Computed values

Formula & Symmetry & Method & Remark & Formation energy [eV per atom] & expt. \\
\hline
Ga3In3As2Sb4 & Cm & SCAN & doubtful: it includes the strain energy of another functional's geometry & -0.2 & - \\
NiSiN$_2$ & No. 156 & MACE-MPA-0 (machine-learned potential) & - & -0.3 & - \\
CoAg$_3$Cu$_2$Sn$_6$ intermetallic & No. 164 & DFT (PBE) & doubtful: it includes the strain energy of another functional's geometry & 0.0 & - \\
Au$_8$TeS$_3$Se$_4$ & No. 156 & DFT-LDA & - & 0.3 & - \\
cadmium lead arsenide CdPbAs$_2$ & No. 115 & PET-MAD-S 1.6 (machine-learned potential) & - & -0.1 & - \\
TiNbSiGe & No. 25 & r2SCAN+rVV10 & doubtful: it includes the strain energy of another functional's geometry & -0.4 & - \\
Pt2Ru2GeSi & R3m & SevenNet-l3i5 (machine-learned potential) & - & -0.3 & - \\
ZrCo2 & Fd-3m & MACE-MPA-0 (machine-learned potential) & - & -0.3 & formation enthalpy -107 kJ/mol (298 K, direct synthesis calorimetry) \\
magnesium cadmium zinc oxide MgCdZn$_2$O$_4$ & No. 38 & SevenNet-l3i5 (machine-learned potential) & - & -1.6 & - \\
Ta2WCrP4 & P3m1 & DFT (PBE) & doubtful: it includes the strain energy of another functional's geometry & -0.7 & - \\
hafnium titanium vanadium oxide HfTi$_2$VO$_8$ & No. 44 & DFT (PBEsol) & - & -3.0 & - \\
CoCuSn$_2$ intermetallic & No. 164 & r2SCAN meta-GGA & doubtful: it includes the strain energy of another functional's geometry & 0.1 & - \\
scandium ruthenium cobalt carbide Sc$_2$Ru$_3$Co$_3$C$_2$ & No. 115 & r2SCAN meta-GGA & - & -0.3 & - \\
FePtNi$_6$ intermetallic & No. 123 & r2SCAN meta-GGA & doubtful: it includes the strain energy of another functional's geometry & -0.1 & - \\
calcium lead hafnium oxide CaPbHf$_2$O$_6$ & No. 123 & SevenNet-0 (machine-learned potential) & - & -2.9 & - \\
potassium lithium tantalum oxide KLiTa$_2$O$_6$ & No. 146 & r2SCAN meta-GGA & - & -2.9 & - \\
ordered MgS$_{0.5}$Se$_{0.5}$ & No. 156 & WC & - & -1.4 & - \\
Tm$_6$Hf$_3$V$_4$Pt intermetallic & No. 194 & DFT (PBE) & - & 0.0 & - \\
scandium yttrium nitride Sc$_6$YN$_7$ & No. 166 & DFT-LDA & - & -2.3 & - \\
tantalum carbide Ta$_6$C$_5$ & No. 12 & DFT (PBEsol) & - & -0.7 & - \\
Ir2CoNiSi4 & Pm & r2SCAN meta-GGA & doubtful: it includes the strain energy of another functional's geometry & -0.6 & - \\
Ni$_2$Co$_5$Pt$_3$ intermetallic & No. 156 & r2SCAN meta-GGA & doubtful: it includes the strain energy of another functional's geometry & 0.0 & - \\
BeZnSeTe & No. 160 & DFT-LDA & - & -0.4 & - \\
HfO2 & Pca21 & DFT (PBE) & doubtful: it includes the strain energy of another functional's geometry & -3.6 & HfO2 (monoclinic, P21/c): formation enthalpy -1144.7 kJ/mol (298 K) \\